Computed values

[DFT (r2SCAN)] orthorhombic HfN4Nb3(100) surface (space group Imm2, no. 44), 6.0 Å thick: calculated electronic band gap = 0.00 eV
[DFT-LDA] WMoSe4 (space group Cm): calculated electronic band gap = 0.88 eV; vs measured: Mo0.5W0.5Se2 (monolayer, P63/mmc): optical gap 1.57 eV (monolayer, 300 K, photoluminescence)
[PBE0@PBE] hexagonal K3P (potassium phosphide) (space group P6_3/mmc, no. 194), (0001) surface plane, 19.4 Å thick: calculated electronic band gap = 1.58 eV
[PBE+D3(BJ)] zinc-blende AlP (space group F-43m): calculated electronic band gap = 1.62 eV; vs measured: band gap 2.52 eV (zincblende, 300 K, indirect)
[WC] orthorhombic Ge2NiPt(100) surface (space group Pmn2_1, no. 31), 3.6 Å thick: calculated electronic band gap = 0.00 eV
[DFT (r2SCAN)] ε-Cu3Sb (space group Pmmn): calculated electronic band gap = 0.00 eV
[hybrid DFT (HSE06)] GeBiInTe4 (space group R3m), sheet, 2 layers: calculated electronic band gap = 0.61 eV
[DFT (PBE)] GaIn2Se3, two-dimensional crystal: calculated electronic band gap = 1.41 eV
[DFT (PBEsol)] tetragonal IrLaSi3(100) surface (space group I4mm, no. 107), 8.6 Å thick: calculated electronic band gap = 0.00 eV; vs measured: bulk IrLaSi3 (I4mm): band gap 0 eV (a metal, no gap)
[PBE0@PBE] Hf4Sn2SiGeO16 (space group Pmmm): calculated electronic band gap = 4.41 eV
[PBE0@PBE] β-gallium oxide(100) surface, 12.1 Å thick: calculated electronic band gap = 4.42 eV; vs measured: bulk Ga2O3 (β, C2/m): optical gap 4.7 eV (single crystal, (100) face, UV transmission)
[HSE06@PBE] orthorhombic ZrO2 (zirconia) (space group Pca2_1, no. 29), (100) surface plane, 5.3 Å thick: calculated electronic band gap = 5.66 eV; vs measured: bulk ZrO2 (P21/c): band gap 5.5 eV
[HSE06@PBE] B3 magnesium selenide(110) surface, 4.2 Å thick: calculated electronic band gap = 4.01 eV; vs measured: bulk MgSe (zinc blende, F-43m): band gap 4.05 eV (300 K)
[HSEsol] Si3Ge5 (space group P-43m): calculated electronic band gap = 0.93 eV
[DFT (r2SCAN)] TiSi2, (001) film, about 7 Å thick: calculated electronic band gap = 0.00 eV
[DFT-LDA] monoclinic AlAs6Ga4In(010) surface (space group Cm, no. 8), 6.1 Å thick: calculated electronic band gap = 0.25 eV
[optB88-vdW] PtSTe, sheet: calculated electronic band gap = 0.83 eV
[DFT-LDA] pyrite-type zinc diselenide(110) surface (space group Pa-3, no. 205), 9.0 Å thick: calculated electronic band gap = 0.75 eV
[DFT (PBEsol)] cubic Fe2ScTa (space group Fm-3m, no. 225): calculated electronic band gap = 0.00 eV
[DFT (PBE)] Mo2S4Se2W, two-dimensional crystal: calculated electronic band gap = 1.75 eV
[PBE0@PBE] monoclinic ordered Ge0.4Si0.6(100) surface (space group C2/m, no. 12), hydrogen-terminated film, 9.8 Å thick: calculated electronic band gap = 2.25 eV
[r2SCAN+D3(BJ)] orthorhombic silicon phosphide: calculated electronic band gap = 1.40 eV; vs measured: band gap 1.71 eV
[DFT-LDA] cubic AuPd(110) surface (space group Pm-3m, no. 221), 13.7 Å thick: calculated electronic band gap = 0.00 eV
[HSE06@PBE] cubic KNaNbO6Ta (space group F-43m, no. 216): calculated electronic band gap = 3.67 eV
[HSE06@PBE] rhombohedral ordered GaTe0.5Se0.5 (space group R3m, no. 160), two-dimensional crystal, 1L: calculated electronic band gap = 2.00 eV; vs measured: GaTe0.5Se0.5 (alloy, monoclinic, C2/m): band gap 1.8 eV (nanostructure, photoluminescence)
[DFT (PBE)] TiSe (space group Pnma), (001) surface, 9.3 Å film: calculated electronic band gap = 0.00 eV
[SCAN] rhombohedral chromium tribromide, two-dimensional crystal, 1L: calculated electronic band gap = 2.53 eV; vs measured: bulk CrBr3 (R-3): optical gap 1.48 eV (1.6 K, photoluminescence)
[WC] rhombohedral PbSSnTe(11-20) surface (space group R3m, no. 160), 8.6 Å thick: calculated electronic band gap = 0.86 eV
[HSE06@PBE] Ga2TeS, sheet: calculated electronic band gap = 1.59 eV
[DFT (PBEsol)] CdI2-type hafnium disulfide, two-dimensional crystal, 3-layer-thick film: calculated electronic band gap = 0.98 eV; vs measured: bulk HfS2 (P-3m1): band gap 2.06 eV (20 K, transmittance and thermoreflectance)
[optB88-vdW] monoclinic Se4SnTi (space group P2/m, no. 10), two-dimensional crystal, 2-layer-thick film: calculated electronic band gap = 0.00 eV
[HSE06@PBE] orthorhombic Al2NbO8Ta (space group Cmmm, no. 65): calculated electronic band gap = 3.55 eV